First-principles data

- Sr2PbO3 (space group C2): r²SCAN formation energy -2.37 eV per atom
- Tl2Si4O9 (space group P63/m): r²SCAN formation energy -2.55 eV per atom
- sodalite-type ZnO: r²SCAN formation energy -1.53 eV per atom [lab value: ZnO (wurtzite, P63mc): formation enthalpy = -350.5 kJ/mol (298.15 K)]
- NiRb₂F₆ (space group Fm3̄m, #225): r²SCAN formation energy -2.50 eV per atom
- ThLi₈O₆ (space group R3̄, #148): r²SCAN formation energy -2.37 eV per atom
- Cu₅Li₉Si₅ (space group R3m, #160): r²SCAN formation energy -0.28 eV per atom
- Al₂VO₈P (space group Amm2, #38): r²SCAN formation energy -2.80 eV per atom
- BiPd₃ (space group Pmma, #51): r²SCAN formation energy -0.24 eV per atom
- ZnRb₂O₂ (space group Cmcm, #63): r²SCAN formation energy -1.35 eV per atom
- K₂Ge₃O₇ (space group P4₂/mnm, #136): r2SCAN+rVV10 formation energy -1.94 eV per atom
- Nb6Mo2C7 (space group P4332): r²SCAN formation energy -0.48 eV per atom
- HfZnF₆ (space group C2/m, #12): r²SCAN formation energy -3.51 eV per atom
- BaSi₂O₅ (space group Pmn2₁, #31), spin polarization neglected: r²SCAN formation energy -3.17 eV per atom [lab value: BaSi2O5 (Pnma): formation enthalpy = -2553 kJ/mol (298 K, calorimetry)]
- GeB2O5 (space group C2221): r²SCAN formation energy -2.23 eV per atom
- Ta₃BiH₂S₆ (space group C2/m, #12), spin polarization neglected: optB86b-vdW formation energy -0.92 eV per atom
- YSi₂ (space group P4₂/mmc, #131): r2SCAN+rVV10 formation energy -0.58 eV per atom